First-principles data

At the PBEsol+SOC level, Ge1 Mn1 Rh1 Ti1 (F-43m) (at the lattice parameters of TiMnRhSn) shows a largest spin moment on one atom of 0.000 μB.
At the HSE06 level, Ba2 Cu1 Ni1 O4 (C2/m) (-3% biaxial (001) strain at constant perpendicular cell length) shows a largest spin moment on one atom of 0.646 μB, an energy relative to the unstrained cell of 21.17 meV/atom and a mean in-plane stress, positive in tension of -7.628 GPa.
According to HSE06, Ag2 Fe1 S4 V1 (Amm2) (remark: not the ground state) has a largest spin moment on one atom of 3.549 μB.
At the r²SCAN+rVV10 level, CoSnCl5F (P1) (at 1 GPa) shows a largest spin moment on one atom of 2.597 μB.
At the r²SCAN+rVV10 level, As1 Fe1 S4 (C2/m) (remark: not the ground state) shows a largest spin moment on one atom of 1.167 μB.
When Cu2 Ge1 O4 (I41/amd) is measured, the ordered moment is 0.89 μB (for Cu, roughly, at 2 K, by neutron diffraction, on a powder). At the PBEsol+SOC level, Cu2 Ge1 O4 (Fddd) shows a largest spin moment on one atom of 0.551 μB and a largest orbital moment on one atom, in size of 0.033 μB.
At the LDA level, F6 Fe1 N1 O2 (Cmmm) (at 6 gigapascals) shows a largest spin moment on one atom of 2.233 μB.
According to LAK, La3 Mo1 O6 (R-3) (remark: not the ground state) has a largest spin moment on one atom of 2.516 μB.
According to TASK, F5 Mo1 Na2 (P4/mmm) (remark: not the ground state) has a largest spin moment on one atom of 2.670 μB.
According to r2SCAN, Cl4 Mo1 O1 Tl1 (C2) (+1.5% biaxial (100) strain at constant perpendicular cell length) has a largest spin moment on one atom of 0.467 μB.
According to PBEsol, Mn2Pb3Se2Te3 (R3m) (remark: not the ground state) has a largest spin moment on one atom of 4.408 μB.
According to MGGAC, orthorhombic CuGeO3 (Pmma) (-0.5% (001) biaxial strain) (remark: not the ground state) has a largest spin moment on one atom of 0.735 μB.